Calculated properties

When PuGe3 in Pm-3m is calculated with phonons alone in PBEsol, with the spins held in order, at 300 K, the electron mean free path due to electron-phonon scattering at 300 K is 3.4 nm and the intrinsic (phonon-limited) resistivity ρ at 300 K is 60.66 μΩ-cm.
We ran phonons alone in PBEsol, with the spins held in order, at 300 K on FeIr5 in Cmmm and found that its electron mean free path due to electron-phonon scattering at 300 K is 5.2 nm and its intrinsic (phonon-limited) resistivity ρ at 300 K is 18.10 μΩ-cm.
When L10 FePd is calculated with phonons alone in PBEsol, with the spins held in order, at 300 K, the electron mean free path due to electron-phonon scattering at 300 K is 71.3 nm and the intrinsic (phonon-limited) resistivity ρ at 300 K is 2.29 μΩ-cm.
When FeIr4 in I4/m is calculated with phonons alone in PBEsol, with the spins held in order, at 300 K, the electron mean free path due to electron-phonon scattering at 300 K is 4.0 nm and the intrinsic (phonon-limited) resistivity ρ at 300 K is 28.49 μΩ-cm. Measurements on FeIr4 (alloy, Fm-3m) find a resistivity of 21.2 μΩ cm (295 K, dc four-probe).